1. MoCo3 (space group Pm-3m): DFT (LDA) volume 10.8 Å³/atom; vs experimental value: MoCo3 (P63/mmc): volume 11.69 Å³/atom (diffraction)